Computed values

According to DFT (PBE), the (100) surface of orthorhombic MgSiN2 (space group Pna21) (5.3 Å film) has an E_vac − E_VBM of 4.82 eV. According to DFT (PBEsol), Hf2CoNi2PtSi4 (space group Cm) has a formation energy of -0.81 eV/atom. According to DFT (PBEsol), CoCu (space group C2/m) has an electronic DOS in a window of about ±0.2 eV centered on the Fermi energy of 0.840 states/eV per atom, an average Fermi velocity of 3.017 10⁵ m/s, a spin polarization near the Fermi level of -60.61 % and a max. atomic spin moment m_s of 1.531 μ_B. At the DFT-LDA level, a (10-10)-oriented slab of AlAs (about 14 Å thick, with N for the outermost As) shows an E_vac − E_VBM of 5.00 eV. At the DFT-LDA level, a bismuth atom occupying a tellurium lattice site (Bi_Te) (site 3 of 8) in TiMo3Te8 (space group Pm) (6.25% Bi) shows an electronic DOS in a window of about ±0.4 eV centered on the Fermi energy of 0.528 states/eV per atom. At the DFT (PBE) level, a (0 1 0)-oriented InGaAlP3 surface (space group Cm) (4.0 Å film) shows an E_vac − E_VBM of 5.68 eV. At the r2SCAN meta-GGA level, InGaS3 (space group C2/m) shows a calculated VBM–CBM gap of 1.27 eV. Experimentally, InGaS3 (P61) has a band gap of 2.73 eV (imaging spectroscopic ellipsometry). According to DFT (PBEsol), a (11-20)-oriented NiAs-type NiBi surface (8.2 Å film) has a mean nearest-neighbor separation of 2.592 angstrom, a geometric slab thickness excluding atomic radii of 6.207 angstrom and a minimum nearest-neighbour distance of 2.572 angstrom. According to DFT (PBE), a (1 1 0)-oriented Nb2CN surface (space group P4/mmm) (8.8 Å film) has a vacuum work function of 3.44 eV. According to DFT (PBE), a neutral zinc vacancy (V_Zn) (site 3 of 5) in MgZn5O6 (space group P3m1) (36-atom cell) (remark: doubtful: the moment doesn't fit the electron count, so bands are partly filled on this k-mesh) has a net spin magnetisation per cell of 1.761 μ_B and a max. atomic spin moment m_s of 0.297 μ_B. At the PET-OMAD-S (machine-learned potential) level, PdZnAl4 (space group I422) shows a polycrystalline shear modulus in the Voigt-Reuss-Hill approximation of 30.04 GPa, a Hill-averaged Young's modulus of 82.04 GPa, a C11 of 142.8 GPa, a C12 of 82.68 GPa, a C13 of 74.05 GPa and a C33 of 169.6 GPa. At the DFT (PBEsol) level, a cadmium atom occupying a lithium lattice site (Cd_Li) in tetragonal gamma-LiAlO2 (25% Cd) shows an a of 5.312 angstrom, a lattice constant c of 6.543 angstrom, a mean dopant–neighbour distance over the 4 closest atoms of 2.336 angstrom and a ΔV_atom/V_atom of 10.00 %. According to DFT (PBE), Hg5Se2Te3 (space group Imm2) has an incompressibility of 37 GPa. According to PET-OMat-S (machine-learned potential), Co2PtNi9 (space group P-3m1) has a polycrystalline shear modulus in the Voigt-Reuss-Hill approximation of 92.23 GPa, a Hill-averaged Young's modulus of 239.5 GPa, a C11 of 347.4 GPa, a C12 of 134.8 GPa, a C13 of 112.7 GPa and a C33 of 366.7 GPa. According to DFT (PBEsol), a neutral niobium vacancy (V_Nb) in NbCo2 (space group Fd-3m) (24-atom cell) (remark: doubtful) has a net spin magnetisation per cell of 0.005 μ_B, a max. atomic spin moment m_s of 0.000 μ_B and a spin polarization near the Fermi level of -5.44 %. According to DFT (PBE), a (1 0 0)-oriented Al2AsSb surface (space group P-4m2) (10.6 Å film) has an E_vac − E_VBM of 4.87 eV.